DFT results

- trigonal In$_3$P$_2$As(11$\bar{2}$0) surface [P3m1], 8.4 Å film: WC ionisation energy 5.12 eV
- NiSi2 [Fm-3m], (111) surface, 15.6 Å film: vdW-DF-cx γ$_{surf}$ 1.40 J m⁻²
- trigonal Se [P3221]: PBEsol unit-cell parameter a 4.039 Å, c lattice constant 5.125 Å [experiment: a = 4.36 Å (γ, hexagonal)]
- HfSiO4 [I41/amd]: PBE (remark: doubtful: it includes the strain energy of another functional's geometry) E$_f$ -3.20 eV atom⁻¹ [experiment: formation enthalpy -2050.6 kJ/mol, or -3.5422 eV/atom (hafnon (zircon structure), 298 K, drop solution calorimetry)]
- trigonal titanium chromium antimonide (TiCrSb$_2$) [P$\bar{3}$m1], (10$\bar{1}$0)-oriented surface, 3.5 Å film: PBEsol (remark: doubtful) WF 4.71 eV
- molybdenum phosphide, film, in (10$\bar{1}$0) orientation,, about 14 Å thick, with C for the outermost P: PBE density of states within about 0.2 eV of the Fermi energy 0.591 states/eV per atom
- Mo$_2$Se$_2$STe, 2D form: PET-OMAD-S (machine-learned potential) mixing energy relative to isostructural Mo$_2$S$_3$Te and Mo$_2$Se$_3$Te sheets 2.304 meV/atom
- rhombohedral InB$_2$P$_3$ [R3]: SCAN calculated largest energy gap near the Fermi level 0.743 eV, calculated E$_{gap}$ (HOMO-LUMO) 0.743 eV
- antimony telluride, point defect Vac$_{\mathrm{Te}}$ (q = 0) (3-fold site) in a sheet, 35-atom cell: PBE CBM depth below vacuum 4.29 eV
- cubic zinc chromite [Fd$\bar{3}$m]: PW91 (remark: not the ground state) largest local magnetic moment (spin contribution) 2.709 μB
- monoclinic Zn$_3$SeTe$_2$ [Cm]: PBEsol VRH shear modulus G 24.52 GPa, Young's modulus E in the Hill approximation 63.88 GPa, Poisson's ratio (Voigt–Reuss–Hill average) 0.302
- D023 zirconium trialuminide(100) surface [I4/mmm], 8.0 Å film: SevenNet-0 (machine-learned potential) γ$_{surf}$ 1.51 J m⁻²
- In2Te2S [Cm]: PBE volume per atom 34.7 Å³ per atom
- orthorhombic PtNi$_3$Ge$_2$Si$_2$ [Amm2]: PET-OMat-S (machine-learned potential) bulk modulus B 151 GPa
- tantalum niobium selenide (Ta$_3$NbSe$_8$), 2D form: PBEsol density of states within about 0.4 eV of the Fermi energy 0.634 states/eV per atom
- orthorhombic Zr$_2$NbCN$_2$(010) surface [Imm2], 4.5 Å film: LDA density of states within about 0.2 eV of the Fermi energy 0.433 states/eV per atom
- rhombohedral bismuth selenide [R$\bar{3}$m], 2D form, 2 layers: HSE06@PBE CBM depth below vacuum 4.94 eV
- tetragonal zirconium hafnium selenide (ZrHfSe$_4$) [I$\bar{4}$m2], (100)-oriented surface, 7.9 Å film: PBEsol ionisation energy 5.44 eV
- CoNi2Si6 [Fmmm]: r2SCAN unit-cell parameter a 5.333 Å, unit cell dimension b 5.337 Å, c lattice constant 16.06 Å, D$_{calc}$ 5.011 g/cm^3, mean NN distance 2.300 Å, average distance from Co to its 8 nearest neighbors 2.295 Å
- Al3InO6 [Pc]: SevenNet-0 (machine-learned potential) transverse elastic wave velocity in the polycrystal 4.374 km/s, Debye temperature from elastic wave velocities 687.2 K
- orthorhombic Hf$_3$CN$_2$(001) surface [Immm], 14.5 Å film: SevenNet-l3i5 (machine-learned potential) γ$_{surf}$ 1.90 J m⁻²
- W2Mo2S5Se3 [P3m1], neutral Se-on-S antisite (site 3 of 5), 36-atom cell, from the pure elements: PET-OMat-S+D3(BJ) (machine-learned potential) formation energy E$_f$ 0.56 eV
- monoclinic InGa$_3$Al$_2$As$_2$Sb$_4$ [Cm]: PBE E$_f$ -0.19 eV atom⁻¹
- monoclinic iron cobalt selenide (FeCo$_2$Se$_4$) [C2/m], (001)-oriented surface, 16.1 Å film: PET-OMat-S (machine-learned potential) γ$_{surf}$ 0.86 J m⁻²
- trigonal Cd$_2$SeTe [P3m1], point defect P$_{\mathrm{Te}}$, 1 in 9: PBE (remark: doubtful: it includes the strain energy of another functional's geometry) substitution energy E$_{sub}$ 1.55 eV
- cesium hexafluorobismuthate, film, in (11$\bar{2}$0) orientation,, about 8 Å thick, with Br for the outermost F: HSE06@PBE CBM depth below vacuum 5.54 eV
- orthorhombic tantalum niobium carbide (Ta$_3$NbC$_4$) [Cmmm], point defect Nb$_{\mathrm{Ta}}$ (q = 0) (site 1 of 2), 32-atom cell, from the pure elements: r²SCAN+SOC (remark: doubtful: it includes the strain energy of another functional's geometry) formation energy E$_f$ 0.05 eV
- pyrite-type platinum diantimonide: PBE E$_f$ -0.46 eV atom⁻¹ [experiment: formation enthalpy -159.6 kJ/mol, or -0.5514 eV/atom (powder, high-temperature direct synthesis calorimetry)]
- Mg3ZnIn2 [P-62m]: PET-MAD-S 1.6 (machine-learned potential) VRH shear modulus G 16.49 GPa, Young's modulus E in the Hill approximation 44.46 GPa, Poisson's ratio (Voigt–Reuss–Hill average) 0.348, polycrystalline P-wave velocity 3.837 km/s, transverse elastic wave velocity in the polycrystal 1.854 km/s, Debye temperature from elastic wave velocities 224.1 K
- trigonal cadmium mercury zinc sulfide (CdHgZnS$_3$) [P3m1], point defect Cu$_{\mathrm{Zn}}$, under +2% of biaxial strain in the (0001) plane (on the ordered crystal's own axes), 1 in 4: optB88-vdW substitution energy E$_{sub}$ 1.82 eV
- cubic zinc cadmium oxide (Zn$_3$CdO$_4$) [P$\bar{4}$3m]: HSE06 (remark: doubtful: it includes the strain energy of another functional's geometry) energy of mixing ΔE$_{mix}$ (reference states: ZnO and CdO, both in space group F$\bar{4}$3m) 25.78 meV/atom
- monoclinic Mn$_2$SiGe(100) surface [P2$_1$], 4.6 Å film: PBEsol density of states within about 0.2 eV of the Fermi energy 0.656 states/eV per atom, spin polarization near E$_F$ -12.07 %, largest local magnetic moment (spin contribution) 2.695 μB